Task: estimate the r2SCAN meta-GGA result for InBO2 in R-3c.
Answer: ΔHf -1.83 eV atom⁻¹

Task: estimate the HSE06 hybrid DFT result for the barium molybdenum oxide Ba2MoO5 in P4mm.
Answer: calculated energy band gap 4.04 eV

Task: estimate the r²SCAN+rVV10 result for AgGeBSe4 in I-4.
Answer: ΔHf -0.22 eV atom⁻¹

Q: What does r²SCAN+D4 give for ordered GeTe0.5Se0.5 in R3m?
A: The net magnetization is 0.00 μB/atom.

Q: What does r²SCAN+rVV10 give for AgZn2GaTe4 in I-4?
A: The calculated direct band gap is 0.88 eV.

Task: estimate the optB86b-vdW result for SnPH2I in Immm.
Answer: calculated energy band gap 0.72 eV

Task: estimate the derived from perturbation theory for the dielectric response (r²SCAN) result for WOI3 in Immm.
Answer: largest principal refractive index 3.77 and largest principal component of the Born dynamical charge on tungsten 11.36 e

Experimentally, BAsO4 (I-4) has a volume of 11.26 Å³/atom (diffraction).
Q: What does GGA-PBEsol give for cristobalite-type BAsO4?
A: The V/N is 11.5 Å^3/atom.